Simulation summary

crystal  symmetry  case  theory  remark  result  observed
GeSiC  Imm2  -  HSE12  doubtful  computed smallest direct gap 0.588 eV  -
Mo3Zn  Pm-3n  -  WC  doubtful: the average over energy may be far from the value at the Fermi level itself, and can even change the other way  density of states within about 0.2 eV of the Fermi level 0.665 states/eV per atom  -
PbSn  R-3m  -  PET-OMat-S (machine-learned potential)  -  volume 40.2 Å³ per atom  -
trigonal BaSi₂  -  -  DFT-PBEsol  -  elastic constant C13 34.32 GPa; elastic constant C33 79.61 GPa; elastic constant C44 53.92 GPa; Poisson's ratio (Hill average) 0.220; longitudinal speed of sound in a polycrystal 5.032 km/s; transverse speed of sound in a polycrystal 3.016 km/s  BaSi2 (Pnma): longitudinal speed of sound = 4.1 km/s (measured sound velocity)
HfSe2  P21/c  -  DFT (r2SCAN)  doubtful  mean electronic relative permittivity 11.48; long-wavelength refractive index (mean over directions) 3.389  HfSe2 (P-3m1): electronic permittivity = 7.25 (in the basal plane, FTIR micro-reflectance), refractive index = 2.84
Li₂InBS₄  I4̄  -  DFT (r2SCAN)  -  electron effective mass 0.44 electron masses  -
ordered Ba₀.₅Sr₁.₅ZnAsSb  Pm  -  evGW@r²SCAN  -  computed band gap 1.06 eV  -
NiCu₂  I4/mmm  uniaxial [110] strain of -2.4%, laterally clamped  MEAM (force field)  without LO-TO splitting  highest zone-center phonon 253 cm⁻¹  -
tetragonal SrTiO₃  -  shear strain of +3.6% between the [110] and [001] directions  DFT (r2SCAN)  without LO-TO splitting  highest zone-center phonon 832 cm⁻¹  unstrained SrTiO3 (cubic perovskite, Pm-3m): highest zone-centre phonon = 546.1 cm⁻¹ (single crystal, 300 K, FTIR reflectivity)
Cu₂CdSiTe₃S  Cm  -  DFT (r2SCAN)  -  computed band gap 0.75 eV  -
GdScO3  Pnma  +3% uniaxial strain along [100]  DFT (r2SCAN)  -  volume 12.6 Å³ per atom  unstrained GdScO3 (Pnma): volume = 12.47 Å³/atom (diffraction)
MgZn₂Sb₂  C2/m  -  DFT-PBEsol  -  volume 23.0 Å³ per atom  -
BeCdSn₂As₄  I4̄  -  PET-OMAD-S (machine-learned potential)  -  shear modulus (Hill average) 27.81 GPa; Young's modulus (Hill average) 71.93 GPa; elastic constant C11 81.45 GPa; elastic constant C12 46.11 GPa; elastic constant C13 45.36 GPa; elastic constant C33 85.16 GPa  -
In₄N₃As  P3m1  -  DFT-PBEsol  -  formation energy 0.10 eV per atom  -
SrNaN  I4mm  -  r²SCANh  -  volume 17.2 Å³ per atom  -
BaCu₃In  I4mm  -  DFT-PBEsol  -  formation energy -0.01 eV per atom  -
InGa2AlSb4  Pmm2  -  SCAN  -  volume 30.2 Å³ per atom  -
NaMg₂AlS₄  I4̄2m  -2.4% biaxial strain parallel to (100)  DFT-PBEsol  -  volume 21.9 Å³ per atom  -
ordered RbAgSe₀.₅Te₀.₅  P6̄m2  -  DFT (LDA)  -  formation energy -0.64 eV per atom  -
ordered WS₁.₂₅Se₀.₇₅  P3m1  pressure: 1 GPa  HSE06+D3(BJ)  without LO-TO splitting  highest zone-center phonon 465 cm⁻¹  -
TiSiO₄  I4̄  -  rMS-RPBEl  -  computed smallest direct gap 4.546 eV  -
BaPtZnIn  R3m  -  r²SCAN+SOC  -  formation energy -0.63 eV per atom  -
CaAg₅Ga  I4̄m2  -  hybrid DFT (HSE06)  -  formation energy -0.17 eV per atom  -
FeLa2TiO6  P21/c  -  DFT-PBEsol  -  volume 12.1 Å³ per atom  -
ScAsO₄  Pbcn  -  hybrid DFT (HSE06)  -  volume 10.7 Å³ per atom  -
Zn₆S₃Se₂Te  P4̄m2  -  DFT-PBEsol  without LO-TO splitting  highest zone-center phonon 309 cm⁻¹  -
ScNbCo₄  F4̄3m  -  AM05  -  density of states within about 0.2 eV of the Fermi level 1.297 states/eV per atom  -
Ag2AuIn  P4/mmm  -  DFT (r2SCAN)  -  formation energy -0.11 eV per atom  -
chalcopyrite ZnSiAs2  I-42d  -  hybrid DFT (HSE06)  -  computed band gap 1.77 eV  band gap = 1.7 eV (chalcopyrite, 300 K, direct)
Pb₃SSeTe  P3m1  -  PET-OMat-S (machine-learned potential)  doubtful: it relaxed to a cell whose proportions differ from the given one's by over 8%; without LO-TO splitting  highest zone-center phonon 193 cm⁻¹  -
MgGa₂S₃Te  P1  -  DFT (r2SCAN)  -  highest zone-centre vibration of the computed cell 352.7 cm⁻¹  -
NbMo2C  Cmcm  -  DFT (r2SCAN)  -  volume 13.3 Å³ per atom  -